Computed values

| crystal | space group | case | theory | remark | result | observed |
|---|---|---|---|---|---|---|
| GaAlN<sub>2</sub> | #123 | - | GW (G0W0 from PBE) | - | computed smallest direct gap 3.153 eV | - |
| MgScS<sub>2</sub>I | #119 | - | PBEsol | - | bulk modulus 53 GPa | - |
| Si<sub>4</sub>C<sub>3</sub>Ge | #8 | -4.5% strain along the [100] axis, no transverse cell relaxation | PBE | - | computed band gap 0.0 eV | - |
| Sr<sub>2</sub>FeBiO<sub>6</sub> | #139 | - | PBE+U | - | lattice constant a 5.816 Å; lattice constant c 8.198 Å | - |
| BaSr<sub>2</sub>Zr<sub>3</sub>O<sub>9</sub> | #123 | - | SevenNet-l3i5 (machine-learned potential) | - | volume 15 Å³/atom | - |
| Al<sub>2</sub>GaBAs<sub>4</sub> | #111 | (001) plane strained biaxially by +2.4%, remaining dimensions unchanged | HSE06@PBE | - | computed band gap 1.0 eV | - |
| orthorhombic AgF<sub>2</sub> | - | +2% equibiaxial strain in (001) | optB88-vdW | - | volume 14 Å³/atom | unstrained AgF2 (Pbca): volume 13.80 Å³/atom (diffraction) |
| CdZn3Se2Te2 | Pm | at 0.5 GPa | PBEsol | doubtful | hole mass (harmonic mean over directions) 0.458 m_e | - |